First-principles data

DFT-r2SCAN gives SiO2 (silicon dioxide) (space group C2) (-2.4% biaxial strain in the (010) plane) a V/N of 14.4 Å³ per atom. As measured, unstrained SiO2 (P3221) has a volume of 12.56 Å³/atom (diffraction).
DFT-PBEsol gives Cs2Pt3Se4 (space group Fmmm) a largest normal-mode wavenumber at the simulation cell's Brillouin-zone center of 237.6 cm-1.
DFT-PBEsol gives SrRuCuSi2 (space group I-4m2) a lowest zone-center optical phonon frequency (negative if imaginary) of 145.5 cm-1, a basal-plane ρe-ph at 300 K of 26.14 micro-ohm cm, a ρc (phonon-limited, 300 K) of 42.45 micro-ohm cm, a λ of 0.435 and an electronic mean free path at T = 300 K of 4.593 nm.
SevenNet-0 (machine-learned potential) gives Mg2Sc2Cu (space group I4/mmm) a lowest zone-center optical phonon frequency (negative if imaginary) of 94.61 cm-1.
mBEEF predicts that Cu2In2STe3 (space group C2) (remark: doubtful: it includes the strain energy of another functional's geometry) has a formation energy from the elements of -0.38 eV per atom.
DFT-r2SCAN gives TbRu2B2 (space group I4/mmm) a bulk modulus K of 127 GPa.
HSE06+D3 predicts that stibnite Sb2S3 (space group Pnma) (+2% uniaxial strain along [001], other dimensions held) (remark: without LO-TO splitting) has a highest-frequency Γ mode without LO–TO splitting of 363 cm-1.
DFT-r2SCAN gives NaLiPbGeS4 (space group I-4) (remark: doubtful: the cell and its end members may not have kept one structure) a Li2PbGeS4–Na2PbGeS4 mixing energy (I-42m endmembers as reference) of -0.666 meV/atom.
DFT-r2SCAN predicts that ScAg5 (space group P-62m) has a ρ × λ parallel to the c axis of 10.36 10⁻¹⁶ Ω m².
DFT-PBEsol gives Na2BaP2 (space group I4/mmm) (remark: without LO-TO splitting) a highest-frequency Γ mode without LO–TO splitting of 399 cm-1.
PBEsol+DMFT gives Nb5CN4 (space group P-6m2) a largest long-lived d-shell local moment in the paramagnetic state of 0.106 Bohr magnetons, a maximum short-time (τ = 0) d-shell moment of 1.624 Bohr magnetons and a ratio of the quasiparticle effective mass to the band mass of 1.081.
DFT-r2SCAN gives Ca2MgS3 (space group P-3m1) a conduction-band effective mass of 0.45 m_0.